Calculated properties

We ran PBE on a sheet of TaNbSe2S2I4 (+3% uniaxial strain in its plane, at right angles to a shortest lattice vector, other dimensions held) (remark: doubtful) and found that its mean electron effective mass is 1.11 electron masses.
When a sheet of MoSe2 (+1.5% biaxial strain in its plane) is calculated with HSE06@PBE, the electron affinity is 3.78 eV.
When trigonal Al₇Rh₃NbW (P312, trigonal) is calculated with PBE (remark: doubtful), the density of states within about 0.4 eV of the Fermi level is 0.676 states/eV per atom.
We ran LDA on hexagonal copper monoxide (P6₃/mmc, hexagonal) and found that its volume is 11.6 Å³ per atom. In experiments on CuO (C2/c), the volume is 10.13 Å³/atom (diffraction).
We ran PBEsol on CSi3 (P-4m2) and found that its lowest optical phonon at the zone centre (negative if imaginary) is 178.8 cm⁻¹.
We ran PBE+D3(BJ) on CsH2PO4 (P21) and found that its volume is 15.0 Å³ per atom. In the lab, it shows a volume of 14.64 Å³/atom (diffraction).
We ran HSE06@PBE on tetragonal Al₂PAs (P4̄m2, tetragonal) (+2.4% biaxial strain in (001), no Poisson relaxation) and found that its calculated band gap is 2.01 eV.
When TiTaRe2 (Pmmm) is calculated with PBEsol, the density of states within about 0.2 eV of the Fermi level is 0.496 states/eV per atom and the mean Fermi velocity is 6.123 10⁵ m/s.
We ran LDA on Sb (R-3m) (started as P21/m) (remark: doubtful) and found that its density of states within about 0.4 eV of the Fermi level is 0.463 states/eV per atom and its energy relative to the R-3m structure is 34.62 meV/atom.
We ran rev-vdW-DF2 on a 2D sheet of MoNbS₃Se (uniaxial strain of +1.5% parallel to the shortest primitive vector) and found that its density of states within about 0.2 eV of the Fermi level is 0.463 states/eV per atom.
We ran rev-vdW-DF2 on Fe2SeTe (P4mm) (-3.6% biaxial strain in the (001) plane) and found that its net magnetic moment is 0.93 μB per atom.
We ran r2SCAN on HfTi2V2N5 (R-3m) and found that its density of states within about 0.2 eV of the Fermi level is 0.491 states/eV per atom.
We ran WC on cubic BiHgLi₂ (F4̄3m, cubic) and found that its density of states within about 0.2 eV of the Fermi level is 0.596 states/eV per atom and its mean Fermi velocity is 5.115 10⁵ m/s.
When Ti (Im-3m) is calculated with PBEsol, the density of states within about 0.2 eV of the Fermi level is 2.167 states/eV per atom and the mean Fermi velocity is 3.133 10⁵ m/s.
We ran r2SCAN on orthorhombic GaCr₃B₄ (Pmmm, orthorhombic) and found that its density of states within about 0.2 eV of the Fermi level is 0.467 states/eV per atom.
When a 2D sheet of V₂Se₃S is calculated with PW91 (remark: doubtful), the work function is 5.14 eV.
We ran PBEsol on monoclinic Ti₇ZrN₄ (Cm, monoclinic) (ε_biax = +1% in the (001) plane) and found that its density of states within about 0.4 eV of the Fermi level is 0.527 states/eV per atom, its energy relative to the unstrained cell is 2.439 meV/atom and its mean in-plane stress, positive in tension is 3.288 GPa.
When Na4BaS2Cl2 (P4/mmm) is calculated with PET-MAD-S 1.6 (machine-learned potential), the volume is 29.8 Å³ per atom.
When KIr4O8 (I4/m) (-1% uniaxial strain along [001]) is calculated with PBE, the energy relative to the unstrained cell is 1.336 meV/atom and the uniaxial stress, positive in tension is -3.231 GPa.
When tetragonal zirconium(II) hydride (under 4 GPa pressure) is calculated with PBEsol, the lattice constant a is 3.502 Å, the lattice constant c is 4.247 Å, the density is 5.945 g/cm³, the mean distance to the nearest neighbour is 2.048 Å, the shortest distance from Zr to its first shell of neighbours is 2.048 Å and the longest distance from Zr to its first shell of neighbours is 2.048 Å. In experiments on ZrH2 (I4/mmm) at ambient pressure, the density is 5.61 g/cm³ (298 K). In experiments on ZrH2 (tetragonal, I4/mmm) at ambient pressure, a = 3.519 Å (298 K, body-centred tetragonal cell).
When Ta6NbC7 (Immm) (-2% biaxial strain in the (010) plane) is calculated with r2SCAN, the lattice constant a is 3.091 Å, the lattice constant b is 4.496 Å, the lattice constant c is 21.66 Å, the density is 13.93 g/cm³, the mean distance to the nearest neighbour is 2.183 Å and the shortest distance from Ta to its first shell of neighbours is 2.176 Å.
We ran PBEsol on tetragonal indium(II) sulfide (I4/mcm, tetragonal) and found that its density is 5.049 g/cm³, its mean distance to the nearest neighbour is 2.686 Å, its lattice constant a is 7.685 Å, its lattice constant c is 6.544 Å and its mean distance from the S site to its 2 nearest neighbours is 2.491 Å. Experimentally, InS (orthorhombic, Pnnm) has a density of 5.2 g/cm³ (298 K).
When tetragonal strontium aluminum niobate (P4/mmm, tetragonal) ([100] axis strained uniaxially by -0.75%) is calculated with PET-OMAD-S (machine-learned potential), the volume is 11.9 Å³ per atom.
We ran PBE on rhombohedral AlAuO₂ (R3̄m, rhombohedral) and found that its density is 9.264 g/cm³, its mean distance to the nearest neighbour is 1.989 Å, its lattice constant a is 2.932 Å, its lattice constant c is 18.48 Å and its mean distance from the Au site to its 2 nearest neighbours is 2.132 Å.